Simulation summary

## LaScNi2Sn2 in P-3m1
hybrid DFT (HSE06) results
lowest optical phonon at the zone centre (negative if imaginary): 92.22 cm⁻¹

## Ta4Nb4MnFe in Cmmm, +2.4% uniaxial strain along [010]
hybrid DFT (HSE06) results
remark: doubtful
energy relative to the unstrained cell: 6.405 meV/atom

## trigonal InGa3N3Sb in P3m1
DFT (r2SCAN) results
remark: without LO-TO splitting
top optical phonon: 694 cm-1

## rhombohedral TiMoS4 in R3m
r²SCAN+SOC results
remark: doubtful: it includes the strain energy of another functional's geometry
energy of formation: -1.16 eV/atom

## tetragonal TaAu3 in P4/mmm
hybrid DFT (HSE06) results
density of states within about 0.2 eV of the Fermi level: 0.445 states/eV per atom
mean Fermi velocity: 7.602 10⁵ m/s

## LaRh2NiB in P4/mmm
hybrid DFT (HSE06) results
volume: 14.7 Å³/atom

## monoclinic ordered SbSeBr0.75Cl0.25 in Cm
HSE06+D3(BJ) results
remark: doubtful: it includes the strain energy of another functional's geometry
energy of mixing from SbSeCl and SbSeBr in the P63mc structure: 0.998 meV/atom

## ThCr2Si2-type LaCo2P2 in I4/mmm, at 4 GPa
DFT (r2SCAN) results
lattice constant a: 3.781 Å
lattice constant c: 10.80 Å
density: 6.854 g/cm³
mean distance to the nearest neighbour: 2.374 Å
shortest distance from P to its first shell of neighbours: 2.189 Å
longest distance from P to its first shell of neighbours: 2.189 Å
expt.: LaCo2P2 (tetragonal layered ThCr2Si2-type, I4/mmm) at ambient pressure: a = 3.814, c = 11.041 Å (powder, diffraction)

## Ge6S5Se in P-3m1
DFT-PBEsol results
shear modulus (Hill average): 52.69 GPa
Young's modulus (Hill average): 126.7 GPa
elastic constant C11: 137.2 GPa
elastic constant C12: 28.55 GPa
elastic constant C13: 47.31 GPa
elastic constant C33: 117.3 GPa

## orthorhombic VW2MoSi8 in Cmmm
PET-OMat-S (machine-learned potential) results
volume: 13.5 Å³/atom

## monoclinic PbFe2I6 in C2/m, lattice fixed to that of PbMn2I6
r²SCAN+rVV10 results
remark: without LO-TO splitting
top optical phonon: 161 cm-1

## orthorhombic ordered CsK1.5Na0.5H2Br in Amm2
DFT-PBEsol results
shear modulus (Hill average): 3.46 GPa
Young's modulus (Hill average): 9.49 GPa
Poisson's ratio (Hill average): 0.369
longitudinal speed of sound in a polycrystal: 2.580 km/s
transverse speed of sound in a polycrystal: 1.174 km/s

## tetragonal NaLi2AgI4 in I-42m, uniaxial ε_[110] = -4.5%, ε_⊥ = 0
DFT-PBEsol results
lowest optical phonon at the zone centre (negative if imaginary): 25.07 cm⁻¹
mean electronic relative permittivity: 3.613
long-wavelength refractive index (mean over directions): 1.901

## Cs2O in P42/mnm
DFT-PBEsol results
volume: 34.6 Å³/atom
expt.: Cs2O (R-3m): volume 33.10 Å³/atom (diffraction)

## rhombohedral Cu2ScAlO4 in R-3m, (2+2) SL
DFT (r2SCAN) results
mean lattice thermal conductivity at 300 K: 15.77 W/(m K)
lattice thermal conductivity across the c axis at 300 K: 13.05 W/(m K)
lattice thermal conductivity along the c axis at 300 K: 21.21 W/(m K)
mean lattice thermal conductivity at 300 K with a single isotope of each element: 15.94 W/(m K)

## rhombohedral LiIBr2 in R-3m
SevenNet-l3i5 (machine-learned potential) results
lowest optical phonon at the zone centre (negative if imaginary): 49.65 cm⁻¹